Within r2SCAN, CeCo6Ni6B6 (R-3m) is found to have a magnetization M of 0.14 Bohr magnetons per atom.

CsCuMgTe2 (I-4m2) was studied in r2SCAN+rVV10, where its computed Eg equals 2.19 eV.

Zn4PTe2I (I-4) was studied in Pollmann-Büttner model on r2SCAN, with the ions' screening, where its binding energy of the direct exciton including lattice screening equals 0.0129 eV and its direct exciton radius aX (lattice polarisation included) equals 49.8 Å.

Within r2SCAN, CaGa2Br5Cl (P2_12_12_1) is found to have a formation energy per atom of -1.41 eV per atom.

Within vdW-DF3-opt2, TiS2 (titanium disulfide) (R-3m) is found to have a V/N of 20.4 A^3/atom. In the lab, TiS2 (C2/m) shows a volume of 39.12 Å³/atom (diffraction).

Within HSE06, Cs3AuO (P63/mmc) is found to have a computed Eg^dir of 2.46 eV and a computed Eg^SOC of 2.39 eV.

LiLu2CuTe4 (P2_1/m) was studied in r2SCAN+rVV10, where its me* equals 0.50 m₀.

Within r2SCAN, RbKNa2Te4 (P-6m2) is found to have a V/N of 39.9 A^3/atom.